Simulation summary

formula, symmetry, system, expt., theory, remark, V/N [Å³/atom]
ordered Mg₀.₅Zn₀.₅Te, No. 160, -, -, DFT-PBEsol, -, 30.6
GaSF, R3m, at 6 GPa, -, r2SCAN+D3(BJ), -, 16.9
iron tetranitride, No. 2, under biaxial strain of -3% in the (001) plane, -, mBEEF, -, 7.2
Hf₂ZnN, No. 194, -, -, MACE-MPA-0 (machine-learned potential), -, 15.6
ordered Hf₀.₅Zr₁.₅Ga, No. 42, -, -, DFT-PBEsol, -, 19.6
Ca2Bi2AlBO8, Cm, -, -, MACE-MPA-0+D3(BJ) (machine-learned potential), -, 13.7
NbTi₃Sb₂P₂, No. 156, +1.5% strain applied along the [0001] axis, -, hybrid DFT (HSE06), -, 17.9
TiMn₂, No. 139, -, TiMn2 (P63/mmc): volume 13.38 Å³/atom (diffraction), DFT-PBEsol, -, 11.9
TaRh₂Zn, No. 123, -, -, DFT (r2SCAN), -, 14.6
YMoSn, No. 129, -, -, SevenNet-l3i5 (machine-learned potential), doubtful: it relaxed to a cell whose proportions differ from the given one's by over 8%, 23.3
Zr₆ScGa₂N₃, No. 12, -, -, DFT (r2SCAN), -, 16.7
YPb₂, No. 63, under biaxial strain of -0.75% in the (100) plane, unstrained YPb2 (Cmcm): volume 27.77 Å³/atom (diffraction), HSEsol+SOC, -, 27.0
SrWO3, Pm-3m, -, -, DFT (r2SCAN), -, 12.6
In₂NP, No. 31, -, -, PET-OMAD-S (machine-learned potential), -, 19.8
Hf₆MoWCo₄, No. 139, -, -, DFT-PBEsol, -, 16.0
LaIrIn2, Cmcm, -, -, SOGGA, -, 22.4
TaV₃Si₂C₂, No. 156, -, -, HISS, -, 11.5
V₃Cr, No. 123, -, -, hybrid DFT (HSE06), -, 12.5
Mg₆RuIn₂, No. 189, -, -, DFT-PBEsol, -, 20.6
trilithium tantalate, No. 12, -, "Li3TaO4 (C2/c): volume 9.43 Å³/atom (293 K, diffraction)", hybrid DFT (HSE06), -, 9.4
LiAlTe2, I4/mcm, -, -, SG4, -, 25.3
VHfWC₃, No. 164, -, -, DFT (r2SCAN), -, 10.5
Mg₆Ga₂N, No. 225, -, -, HSE12s, -, 17.7
TaNb₂Co₂Mo, No. 65, -, -, DFT (r2SCAN), -, 14.9